Computed values

A Te substitutional on Br in tetragonal Rb₂SeBr₄ in I4/mmm, tetragonal (1 in 16) was studied in HSE, where its calculated largest spacing between adjacent energy levels near the Fermi level equals 1.473 eV, its calculated energy gap between occupied and unoccupied states equals 1.473 eV, its total spin magnetic moment of the cell equals 1 μ_B and its maximum site-projected spin moment equals 0.301 μ_B. Ga substituting for Zn in SrCa2ZnO4 in Cmcm (16.7% Ga) was studied in HSE, where its calculated largest spacing between adjacent energy levels near the Fermi level equals 4.305 eV and its calculated energy gap between occupied and unoccupied states equals 0.000 eV. A Ga substitutional on Si (site 1 of 3) in orthorhombic ordered Ge₀.₄Si₀.₆ in Imma, orthorhombic (8.33% Ga) was studied in r²SCAN, where its calculated largest spacing between adjacent energy levels near the Fermi level equals 0.433 eV and its calculated energy gap between occupied and unoccupied states equals 0.000 eV. A Ca substitutional on Y in orthorhombic lanthanum yttriate (1 in 8) was studied in DD-PBE0 (remark: doubtful: the k-mesh, or the interpolation on it, may be too coarse), where its calculated largest spacing between adjacent energy levels near the Fermi level equals 6.095 eV and its calculated energy gap between occupied and unoccupied states equals 0.000 eV. A neutral Li vacancy defect (site 1 of 3) in triclinic Li₃VOF₅ in P1, triclinic (30-atom cell) was studied in r²SCAN, where its calculated largest spacing between adjacent energy levels near the Fermi level equals 2.881 eV and its calculated energy gap between occupied and unoccupied states equals 0.000 eV. Within DD-r2SCANH, monoclinic SbFeO₂F₂ in C2/c, monoclinic is found to have a calculated largest spacing between adjacent energy levels near the Fermi level of 2.349 eV, a calculated energy gap between occupied and unoccupied states of 2.349 eV and a maximum site-projected spin moment of 4.194 μ_B. rhombohedral Si₃C in R3, rhombohedral was studied in DFT-LDA, where its calculated largest spacing between adjacent energy levels near the Fermi level equals 0.634 eV and its calculated energy gap between occupied and unoccupied states equals 0.634 eV. Measurements on undoped CaMoO4 (tetragonal scheelite, I41/a) find a band gap of 4.5 eV (single crystal, optical absorption). Within r2SCAN+rVV10, a Rh substitutional on Ca in powellite (calcium molybdenum oxide) (1 in 8) is found to have a calculated largest spacing between adjacent energy levels near the Fermi level of 1.358 eV and a calculated energy gap between occupied and unoccupied states of 1.358 eV.